DFT results

At the GGA-PBEsol level, tetragonal Na3SbS4 (P-421c) shows a highest phonon at Γ with LO-TO splitting of 387 cm⁻¹. At the DFT-LDA level, C14 HfMn2 shows a spin moment of Hf of 0.00 μB and a spin moment of Mn of 0.00 μB. According to DFT-LDA, perovskite KMgF3 (Pm-3m) has a formation energy of -3.54 eV/atom. According to LAK, Cs2CO3 (P21/c, No. 14) has a calculated least direct gap of 3.67 eV. At the DD-r2SCANH with spin-orbit coupling level, monoclinic GeP (C2/m, No. 12) (r2SCAN+rVV10 optimized structure) shows a calculated least direct gap of 1.37 eV. As measured, it has a band gap of 0.9 eV. At the r²SCAN level, Be3Al2Si6O18 (P6/mcc, No. 192) shows a static dielectric constant of 5.3. Experiment gives Be3Al2Si6O18 (P6/mcc) a static permittivity of 6.75 (beryl). According to HSE, In6S7 (P21/m) has a lattice constant a of 9.169 Å, a lattice constant b of 3.908 Å, a lattice constant c of 17.463 Å and a cell angle β of 102.15 degrees. Measurements on it find a = 9.088 Å (on the paper's own axes). According to MS2, C15 HfCo2 (Fd-3m, No. 227) has a net magnetic moment of 0.60 μB/atom. According to PET-OMAD, Reuss's bound at 300 K, on a structure that the potential relaxed and DFT didn't, apatite Ca5(PO4)3F has a bulk modulus of 83 GPa. As measured, it has a bulk modulus of 94 GPa (apatite, powder, natural mineral, isotropic compact, extrapolated from high pressure to full density, ultrasonic wave propagation). According to PBE+D3, Ag2MoI4O14 (C2/c, No. 15) has a calculated least direct gap of 1.90 eV. According to GGA-PBEsol, ScPd (Pm-3m) has a formation energy of -0.90 eV/atom. As measured, ScPd (Pm-3m) has a formation enthalpy of -179 kJ/mol, or -0.926 eV/atom. According to vdW-DF2, IrGe (Pnma, No. 62) has a formation energy of -0.19 eV/atom. In the lab, it shows a formation enthalpy of -66.21 kJ/mol (direct synthesis calorimetry). According to revPBE+D3, Ba2CuTeO6 (C2/m, No. 12) (remark: in its own antiferromagnetic order) has a net magnetic moment of 0.00 μB/atom. At the HSE level, CaO (with r2SCAN cell and atomic positions) (remark: on the structure from r²SCAN, of the electrons alone, at long wavelengths) shows a refractive index of 1.83 and a birefringence of 0.000. In the lab, it shows a refractive index of 1.838 (cubic, at 589 nm, 298 K). At the HLE17 level, orthorhombic LiInS2 (with r2SCAN cell and atomic positions) shows a calculated band gap of 2.92 eV. In experiments on it, the band gap is 3.57 eV (orthorhombic, direct). At the RPBE level, rock-salt EuSe (remark: the same as without the splitting, since it is a metal in RPBE) shows a highest phonon at Γ with LO-TO splitting of 119 cm⁻¹. Experiment gives it a zone-centre LO phonon of 182 cm⁻¹ (cubic, 300 K, IR measurement). At the r²SCAN level, Si shows a longitudinal speed of sound of 9.05 km/s, a transverse speed of sound of 5.47 km/s and a Debye temperature of 659 K. When Si (Fd-3m) is measured, the longitudinal speed of sound is 8.43 km/s (approximate), the transverse speed of sound is 5.344 km/s (cubic, 0 K) and the Debye temperature is 658 K (value at 0 K). At the HSE06+D3 level, Tm2S3 (Ia-3) shows a formation energy of -2.40 eV/atom. According to AM05, Eu2O2(SO4) (C2/c) has a net magnetic moment of 1.33 μB/atom. At the rVV10 level, Mn3Sn (P63/mmc) shows a formation energy of 0.14 eV/atom. According to r2SCAN+D4, Reuss's bound, as under hydrostatic pressure, Y-124 (Ba2YCu4O8) has a bulk modulus of 115 GPa. As measured, it has a bulk modulus of 108.4 GPa (powder, synchrotron X-ray diffraction in helium at room temperature). At the revPBE+D3 level, Ba3Bi2TeO9 (P-3c1, No. 165) shows a formation energy of -1.94 eV/atom. According to r2SCAN+D3, cubic EuF2 has a spin moment of Eu of 6.78 μB. At the GGA-PBE level, η-AuSn4 (Ccce, No. 68) shows a volume of 26.4 Å³/atom. When AuSn4 (Aea2) is measured, the volume is 24.84 Å³/atom (diffraction).